Computed values

elpasolite Cs₂AgSbCl₆ was studied in HSEsol, where its E_form equals -1.4 eV/atom.
cubic NaBrO₃ (P2₁3) was studied in LAK, where its calculated band gap equals 5.3 eV. In experiments on it, the optical gap is 4.85 eV (single crystal, fundamental absorption, indirect transitions, optical absorption).
trigonal Mg₄Nb₂O₉ (P3̄c1) was studied in DFT-r2SCAN, where its volume per atom equals 11 Å³ per atom. As measured, Mg4Nb2O9 (P-3c1) has a volume of 10.79 Å³/atom (diffraction).
B1 FeO was studied in revPBE+D3, where its volume per atom equals 10 Å³ per atom. Measurements on FeO (Fm-3m) find a volume of 10.12 Å³/atom (298 K, diffraction).
Within B3LYP, γ'-MoC is found to have an a-axis length of 3.041 angstrom and a c of 10.583 angstrom. Measurements on MoC (P63/mmc) find a = 2.932, c = 10.97 Å (γ', TiP type, probably stabilised by oxygen or other impurities).
tetragonal UB₄ (P4/mbm) was studied in DFT (LDA), where its spin moment of uranium equals 0.00 Bohr magnetons.
Within r2SCAN+D3, cubic Eu₃S₄ (I4̄3d) is found to have a volume per atom of 22 Å³ per atom. In the lab, it shows a volume of 20.52 Å³/atom (diffraction).
Within optB88-vdW, hexagonal Nd₃Ni₁₃B₂ (P6/mmm) is found to have an a-axis length of 5.029 angstrom and a c of 10.934 angstrom. In experiments on it, a = 5.005, c = 10.904 Å (hexagonal, X-ray diffraction).
Within r2SCANh, orthorhombic Ba₃Er₂P₄S₁₆ (Pbcn) (single point on the r2SCAN geometry) (remark: 4f levels left out) is found to have a calculated smallest direct band-gap energy E_g,dir of 3.40 eV.
Cu12Sb4S13 (I-43m) was studied in revPBE+D3, where its E_form equals -0.2 eV/atom. As measured, Cu12Sb4S13 (I-43m) has a formation enthalpy of -929.8 kJ/mol (powder, 298 K, EMF with a Cu+ solid electrolyte).
Within HSE06 with spin-orbit coupling, CaO (single point on the r2SCAN geometry) is found to have a calculated smallest direct band-gap energy E_g,dir of 5.71 eV. In experiments on CaO (Fm-3m), the smallest direct gap is 7.08 eV (assigned to Γ though others put the least direct gap at X, at an unstated temperature).
Within rVV10, CsCl-type TlI (Pm-3m) is found to have a TO phonon frequency at Γ of 35.9 cm-1. When it is measured, the zone-centre TO phonon is 52 cm⁻¹ (CsCl type).
Within vdW-DF3-opt2, monoclinic Pb₃Bi(PO₄)₃ (Cc) is found to have an E_form of -2.0 eV/atom.
CeB6 (Pm-3m) was studied in optB88-vdW, where its bulk elastic modulus equals 169 GPa. Experiment gives it a bulk modulus of 168 GPa (single crystal, 200 K, ultrasonic).
Within PBE0, monoclinic Zn₂MoO₄(TeO₃) (P2₁) (single point on the r2SCAN geometry) is found to have a calculated smallest direct band-gap energy E_g,dir of 5.55 eV.
FeV2O4 (Fd-3m) was studied in r2SCAN+U, where its E_form equals -2.2 eV/atom.
CrBr3 (R-3) was studied in r2SCAN+U+rVV10, where its a-axis length equals 6.340 angstrom and its c equals 18.343 angstrom. Experiment gives it a = 6.308 Å (BiI3 type).
PrAlO3 (R-3c) was studied in r2SCAN+rVV10, where its volume per atom equals 11 Å³ per atom. In experiments on it, the volume is 10.78 Å³/atom (diffraction).
LaNiO2 (P4/mmm) was studied in PBE+D3, where its rigidity modulus μ of the isotropic aggregate equals 68.3 GPa, its isotropic modulus of elasticity E equals 179 GPa, its Poisson's ratio (polycrystalline average) equals 0.308, its elastic tensor component C11 equals 305 GPa, its elastic tensor component C12 equals 130 GPa and its elastic tensor component C13 equals 75.2 GPa.
rock-salt EuTe (Fm3̄m) was studied in RPBE, where its elastic tensor component C33 equals 73.1 GPa, its elastic tensor component C44 equals 15.1 GPa and its elastic tensor component C66 equals 15.1 GPa. As measured, it has a C44 of 16.3 GPa (77.6 K).
danburite (CaSi₂B₂O₈) was studied in DFT (LDA), where its calculated smallest direct band-gap energy E_g,dir equals 5.81 eV.
antifluorite Mg₂Ge (single point on the r2SCAN geometry) was studied in r2SCANh, where its calculated band gap equals 0.8 eV. As measured, it has a band gap of 0.57 eV (CaF2 type, indirect, optical).
Within SCAN, BiCuOSe (P4/nmm) is found to have a volume per atom of 17 Å³ per atom.
skutterudite CoSb₃ was studied in AM05, where its volume per atom equals 23 Å³ per atom. Experimentally, it has a volume of 23.05 Å³/atom (diffraction).
Within r2SCAN+D4, YAg (Pm-3m) is found to have an E_form of -0.3 eV/atom. In the lab, it shows a formation enthalpy of -53.6 kJ/mol.
Within r2SCAN0, gamma-CsPbI₃ (Pnma) is found to have an E_form of -1.2 eV/atom. In experiments on it, the formation enthalpy is -538.9 kJ/mol (solution calorimetry in DMSO).
orthorhombic In₄Se₃ (Pnnm) was studied in r2SCAN0, where its a-axis length equals 12.444 angstrom, its lattice constant b equals 15.820 angstrom and its c equals 4.064 angstrom. Experiment gives it a = 15.287, b = 12.306, c = 4.08 Å (powder X-ray diffraction, on the paper's own axes).
Within r2SCAN0, L21 Co₂TiSi is found to have an E_form of -0.7 eV/atom. When it is measured, the formation enthalpy is -245.6 kJ/mol (powder, 298 K, high-temperature direct synthesis calorimetry).
alpha-Sr3(PO4)2 (R-3m) was studied in revPBE, where its bulk elastic modulus equals 68 GPa. When it is measured, the bulk modulus is 89.5 GPa (powder, room-temperature synchrotron XRD in multianvil press to 20 GPa).
Within mTASK, gamma-CuI (F-43m) (on the r2SCAN+rVV10 structure) is found to have a calculated band gap of 2.7 eV. Experiment gives it a band gap of 3.1 eV (approximate value).
villiaumite (NaF) was studied in BEEF-vdW, where its TO phonon frequency at Γ equals 224 cm-1. Experimentally, it has a zone-centre TO phonon of 246 cm⁻¹ (far-infrared spectroscopy).
niningerite (MgS) was studied in PBE+D3, where its high-frequency dielectric constant equals 5.42. Experiment gives it an electronic permittivity of 5.1 (rock salt).